Calculated properties

compound & symmetry & case & functional & remark & workfunction [eV] & measured \\
\hline
(101) tetragonal BaFe2P2 surface & I4/mmm & 14.5 Å film & PBEsol & doubtful & 4.2 & - \\
(100) monoclinic Fe2Ni surface & C2/m & 18.4 Å film & r²SCAN & - & 4.9 & - \\
(001) orthorhombic MoGe2 surface & - & 4.3 Å film & PW91 & - & 3.8 & - \\
CrSb2 & Pnnm & (010) surface, 13.8 Å film & PBE & not the ground state & 4.7 & - \\
ferrite (Fe) & - & (001) surface, 9.9 Å film & PBEsol & - & 4.0 & work function 4.67 eV ((001) face) \\
TiAs2 & Pnnm & (010) surface, 3.3 Å film & PBEsol & - & 4.3 & - \\
(100) tetragonal ScAg2 surface & I4/mmm & 5.4 Å film & PBE & - & 3.8 & - \\
CoFe & - & (11-20) slab, about 9 Å thick, with Mn for the outermost Fe & PBE & doubtful: the cells may differ in a second way, such as a distortion that only some of them made, so their differences needn't come from the stated change & 3.8 & - \\
(11-20) rhombohedral Si2CGe surface & R3m & 8.4 Å film & PBEsol & - & 4.4 & - \\
HfZrC2 & P4/nmm & (100) surface, 9.8 Å film & PBEsol & - & 3.5 & - \\
hexagonal VSSe & P63mc & two-dimensional crystal, 2 layers & LDA & doubtful & 6.0 & - \\
(100) orthorhombic FeNiB2 surface & Pmn21 & 6.1 Å film & PBE & doubtful & 5.1 & - \\